Calculated properties

Compound  Space group  Case  Functional  Remark  Result  experiment
Al4C2Ge  R3m  -  SCAN  doubtful: it includes the strain energy of another functional's geometry  enthalpy of formation 0.1 eV per atom  -
InGa₂B₂P₅  #119  -  LDA  -  theoretical smallest valence-to-conduction band gap at the same k-point 0.359 eV  -
Mg₂Cd₂Se₃Te  #156  -  PBE  -  enthalpy of formation -0.8 eV per atom  -
ordered Mg₀.₅Zn₀.₅O  #123  biaxially strained by -2.25% in the (100) plane  PBE  -  mean atomic volume 10 Å³/atom  -
M'-yttrium orthotantalate  #13  Pc starting geometry  PBE  -  relative energy vs. the P2/c polymorph 0.00 meV/atom  -
umangite (Cu₃Se₂)  -  -  PBE+SOC  -  mean density of states in a window of roughly ±0.2 eV centred on E_F 0.838 states/eV per atom  -
Mg₃Se₂Te  #156  biaxially strained by +1.5% in the (0001) plane  PBEsol  -  cell parameter a 4.396 Å; cell length c 20.63 Å; ρ 3.449 g/cm^3; average nearest-neighbor distance 2.611 Å; shortest Mg nearest-neighbour distance 2.575 Å; distance from magnesium to the furthest atom in its first coordination sphere 2.804 Å  -
Y₃Ni₆Si₂  #229  -  PBE  -  net spin moment 0.0 Bohr magnetons per atom  -
WMoS3Te  P3m1  -  PBE0@PBE  doubtful: the step to a band edge, which was taken from another method's bands, may not hold here  theoretical VBM–CBM gap 1.6 eV  -
Hf₂Ti₂CN₃  #25  (010) in-plane biaxial strain of +3%, no out-of-plane cell relaxation  PBE  -  mean density of states in a window of roughly ±0.2 eV centred on E_F 0.380 states/eV per atom; strain energy per atom 34.60 meV/atom; direction-averaged in-plane stress σ_ip (positive for tension) 15.73 GPa  -
ScIn3Ga2P6  Cm  -  PET-OMAD-S+D3(BJ) (machine-learned potential)  -  mean atomic volume 23 Å³/atom  -
hcp yttrium  -  +0.75% [11-20] uniaxial strain  PBEsol  -  mean density of states in a window of roughly ±0.2 eV centred on E_F 1.934 states/eV per atom; mean Fermi velocity ⟨v_F⟩ 2.615 10⁵ m/s; strain energy per atom 0.262 meV/atom; stress along the uniaxial loading direction (positive for tension) 0.463 GPa  -
ordered CdS₀.₅Se₀.₅  #160  P = 3 GPa  HSE06@PBE  -  theoretical VBM–CBM gap 1.5 eV  -
ordered GaP₀.₅As₀.₅  #160  with the lattice vectors of In₂PAs  PBEsol  -  softest optical mode frequency at q = 0 (negative if unstable) 74.40 1/cm  -
PbSnGe₂  #115  -  optB86b-vdW  -  mean density of states in a window of roughly ±0.2 eV centred on E_F 0.131 states/eV per atom  -
gallium monosulfide  #166  -2% [1-100] uniaxial strain  PET-MAD-S 1.6+D3(BJ) (machine-learned potential)  -  mean atomic volume 21 Å³/atom  unstrained GaS (P63/mmc): volume = 21.57 Å³/atom (diffraction)
titanium orthosilicate  #3  biaxially strained by -3% in the (100) plane  B3LYP  -  theoretical smallest valence-to-conduction band gap at the same k-point 6.049 eV  -
H₂MnO₂  #12  -  LDA+U  -  largest on-site spin moment 4.627 μ_B  H2MnO2 (P-3m1): ordered moment = 4.95 μB (for Mn, at a low temperature)
perovskite strontium tin oxide  #62  -  PET-OMat-S (machine-learned potential)  -  mean atomic volume 14 Å³/atom  volume = 13.07 Å³/atom (diffraction)
BaSrO2  P4/mmm  -  PBE  -  softest optical mode frequency at q = 0 (negative if unstable) -76.14 1/cm; mean electronic dielectric constant ε_∞ 4.054  -
rock-salt strontium monoxide  -  -  PBE  without LO-TO splitting  top zone-centre optical mode 208 1/cm  highest zone-centre phonon = 224 cm⁻¹
NaFe3Ir4O12  Immm  -  PBE+U  -  mean atomic volume 11 Å³/atom  -
YLuSi₂O₇  #5  -  PBEsol  -  electron effective mass 0.49 mₑ  -
Al₆P₅As  #156  -  HSE06@PBE  -  theoretical VBM–CBM gap 2.0 eV  -